{"compound": "AsFe2I", "system": "2D sheet, in-plane uniaxial ε = -0.5%, ⊥ shortest lattice translation", "method": "HSE06", "total magnetic moment per atom [μ_B/atom]": 1.64}
{"compound": "ordered In0.5Ga0.5Sb", "space_group": "P3m1", "system": "-3.6% equibiaxial strain in (10-10)", "method": "LDA", "atomic volume [Å³/atom]": 29.4}
{"compound": "delafossite CuInO2", "space_group": "R-3m", "system": "-2% biaxial strain in the (0001) plane", "method": "PBEsol", "calculated band gap [eV]": 0.35}
{"compound": "CdO", "system": "sheet", "method": "PBEsol", "E_vac − E_F [eV]": 4.47}
{"compound": "GeHfO4", "space_group": "Cmmm", "method": "GW (G₀W₀@LDA)", "calculated band gap [eV]": 3.58}
{"compound": "yttrium scandium gallium nitride YSc2Ga2N5", "space_group": "Imm2", "method": "r²SCAN+rVV10+SOC", "electron band mass [mₑ]": 0.36}
{"compound": "cadmium manganese selenide Cd4MnSe5", "space_group": "R3m", "system": "at 2 GPa", "method": "LDA", "total magnetic moment per atom [μ_B/atom]": 0.50}
{"compound": "ordered W0.5Mo0.5Te2", "system": "2D sheet", "method": "PBEsol", "EA [eV]": 3.67}
{"compound": "Eu2AgSi3", "space_group": "Fddd", "method": "PBE+U", "length of lattice vector a [Å]": 8.449, "cell length b [Å]": 14.66, "cell parameter along the c axis [Å]": 18.06, "experimental value": "a = 8.42, b = 14.585, c = 17.864 Å (diffraction, on the paper's own axes)"}
{"compound": "magnesium lead sulfide MgPbS2", "space_group": "P-6m2", "method": "rev-vdW-DF2", "formation energy per atom [eV atom⁻¹]": -0.82}
{"compound": "alpha-MnS", "space_group": "Fm-3m", "system": "-2.4% biaxial strain in the (001) plane", "method": "MACE-MPA-0 (machine-learned potential)", "remark": "not the ground state", "strain energy per atom [meV/atom]": 8.417, "average in-plane stress (σ_xx + σ_yy)/2 (tensile > 0) [GPa]": -3.584}
{"compound": "RbGaH4", "space_group": "I-4m2", "method": "r2SCAN", "hole effective mass (harmonic mean over directions) [mₑ]": 0.959}
{"compound": "MoSSe", "space_group": "P-6m2", "method": "PBE+D3(BJ)", "formation energy per atom [eV atom⁻¹]": -0.83}
{"compound": "Ni2In-type CoGeMn", "method": "PBE", "length of lattice vector a [Å]": 4.080, "cell parameter along the c axis [Å]": 5.124, "ρ_calc [g/cm3]": 8.384, "average nearest-neighbor distance ⟨d_NN⟩ [Å]": 2.425, "d_min(Mn–first shell) [Å]": 2.562, "maximum distance from Mn to its first-shell neighbors [Å]": 2.682, "experimental value": "a = 4.067, c = 5.284 Å (neutron diffraction)"}
{"compound": "Ca2H4MgO10P2", "space_group": "P-1", "method": "PBE", "calculated direct band gap [eV]": 5.854}
{"compound": "IrCoSi2", "space_group": "P21", "system": "-0.5% biaxial strain in the (001) plane", "method": "PBEsol", "strain energy per atom [meV/atom]": 0.618, "average in-plane stress (σ_xx + σ_yy)/2 (tensile > 0) [GPa]": -1.594}
{"compound": "zinc-blende CdS", "space_group": "F-43m", "system": "-3% biaxial strain in the (111) plane", "method": "HSE06@PBE", "calculated direct band gap [eV]": 1.860, "experimental value": "unstrained CdS (sphalerite, F-43m): band gap 2.4 eV"}
{"compound": "magnesium oxide MgO", "space_group": "Fm-3m", "system": "+2.4% equibiaxial strain in (001)", "method": "PBEsol+D3(BJ)", "electron band mass [mₑ]": 0.34}
{"compound": "niobium aluminum boride NbAlB4", "space_group": "Pmmm", "method": "PBE", "bulk modulus [GPa]": 241}
{"compound": "Ge2Sn", "space_group": "I4/mmm", "method": "LDA", "density of electronic states g(E) within roughly 0.2 eV on either side of the Fermi level [states/eV per atom]": 0.539}
{"compound": "SnBi4Te7", "space_group": "P-3m1", "system": "+1.5% biaxial strain in the (0001) plane", "method": "rev-vdW-DF2", "atomic volume [Å³/atom]": 34.7}
{"compound": "intermetallic WMoCo3Ru3", "space_group": "P-6m2", "method": "PET-OMAD-S (machine-learned potential)", "atomic volume [Å³/atom]": 12.6}
{"compound": "W2GeSiO8", "space_group": "Cmm2", "method": "SevenNet-l3i5 (machine-learned potential)", "remark": "without LO-TO splitting", "highest Γ-point phonon frequency [cm-1]": 766}
{"compound": "calcium copper phosphide CaCuP", "space_group": "P6_3/mmc", "method": "rev-vdW-DF2", "density of electronic states g(E) within roughly 0.2 eV on either side of the Fermi level [states/eV per atom]": 0.160}
{"compound": "indium oxide In2O3", "space_group": "R3m", "method": "RPBE+D3", "atomic volume [Å³/atom]": 14.1, "experimental value": "In2O3 (R-3c): volume 12.61 Å³/atom (diffraction)"}
{"compound": "barium tin zirconium oxide BaSnZr2O6", "space_group": "Pmm2", "method": "MACE-MPA-0 (machine-learned potential)", "G_H [GPa]": 60.63, "VRH-averaged elastic modulus E [GPa]": 157.8}
{"compound": "tungsten titanium oxide WTi3O8", "space_group": "C2/m", "method": "PBE", "density of electronic states g(E) within roughly 0.4 eV on either side of the Fermi level [states/eV per atom]": 0.478, "spin polarization ratio near the Fermi energy [%]": 24.59, "maximum spin magnetic moment on a single atom [Bohr magnetons]": 0.392}
{"compound": "ordered In0.75Al0.25P", "space_group": "Pm", "method": "rev-vdW-DF2", "calculated direct band gap [eV]": 1.033, "experimental value": "In0.75Al0.25P (alloy, P63mc): band gap 2.05 eV (nanostructure, 300 K, cathodoluminescence)"}
{"compound": "Co2PdGe", "space_group": "Fm-3m", "method": "r2SCAN", "total magnetic moment per atom [μ_B/atom]": 0.78}
{"compound": "ordered Sn0.25Ge0.25Si0.5O2", "space_group": "Imm2", "method": "BLYP", "electron band mass [mₑ]": 0.33}
{"compound": "ordered Hf0.5Ti0.5N", "space_group": "P4/mmm", "system": "at 4 GPa", "method": "PBE", "atomic volume [Å³/atom]": 10.6}
{"compound": "ordered CdS0.5Te0.5", "space_group": "P3m1", "system": "+1% equibiaxial strain in (0001)", "method": "PBEsol", "length of lattice vector a [Å]": 4.390, "cell parameter along the c axis [Å]": 7.080, "ρ_calc [g/cm3]": 5.404, "average nearest-neighbor distance ⟨d_NN⟩ [Å]": 2.604, "d_min(Te–first shell) [Å]": 2.761, "maximum distance from Te to its first-shell neighbors [Å]": 2.816}